First-principles data

Compound & Symmetry & Case & Theory & Remark & Highest phonon wavenumber at q = 0 (without LO–TO splitting) [1/cm] & expt. \\
\hline
CoBiS & Pmn21 & - & SevenNet-l3i5 (machine-learned potential) & without LO-TO splitting & 283 & - \\
SrRuFeB$_{2}$ & I$\bar{4}$m2 & - & HSE06 & without LO-TO splitting & 598 & - \\
ordered Si$_{0.5}$Ge$_{0.5}$ & R$\bar{3}$m & +3% equibiaxial strain in (11$\bar{2}$0), other strain components zero & r²SCAN & without LO-TO splitting & 468 & Si0.5Ge0.5 (diamond-type random alloy, Fd-3m): highest zone-centre phonon = 490 cm⁻¹ (film, 300 K, Raman scattering) \\
Ba2CuO2F2 & I4/mmm & +5.4% shear strain between [110] and [001] & HSE06 & without LO-TO splitting & 519 & - \\
SrNiSeO$_{6}$ & P312 & at a pressure of 2 GPa & PBEsol & without LO-TO splitting & 708 & - \\
BaAu$_{2}$Zn$_{2}$ & I4/mmm & - & HSE06 & without LO-TO splitting & 139 & - \\
ordered Cd$_{0.25}$Zn$_{0.75}$S$_{0.5}$Se$_{0.5}$ & Amm2 & - & r²SCAN & without LO-TO splitting & 303 & - \\
ordered Ga$_{0.6}$Al$_{0.4}$P$_{0.2}$As$_{0.8}$ & R3m & [11$\bar{2}$0] axis strained uniaxially by -2.4% & GFN1-xTB (tight binding) & without LO-TO splitting & 358 & - \\
HfO2 & P42/nmc & -2.4% biaxial strain in the (100) plane & PBEsol & without LO-TO splitting & 687 & unstrained HfO2 (monoclinic, P21/c): highest zone-centre phonon = 774 cm⁻¹ (highest Raman-active mode, Raman spectroscopy) \\
CaLaPt$_{4}$ & F$\bar{4}$3m & - & PBEsol & without LO-TO splitting & 217 & - \\
Ti3MoRu4 & P4/mmm & - & PET-OMat-S (machine-learned potential) & without LO-TO splitting & 351 & - \\
Ta$_{2}$CoAl$_{3}$ & R$\bar{3}$m & [11$\bar{2}$0] axis strained uniaxially by -0.5% & PBEsol & without LO-TO splitting & 557 & - \\
Sr$_{2}$GaBiO$_{6}$ & C2/m & - & MACE-MPA-0 (machine-learned potential) & without LO-TO splitting & 618 & - \\
LaAuGa$_{6}$ & P4/mmm & -1% (100) biaxial strain & PBEsol & without LO-TO splitting & 260 & - \\
BaAuGe$_{3}$ & I4mm & - & r²SCAN & without LO-TO splitting & 198 & - \\
In6SbPTe4 & C2/m & - & r²SCAN & without LO-TO splitting & 197 & - \\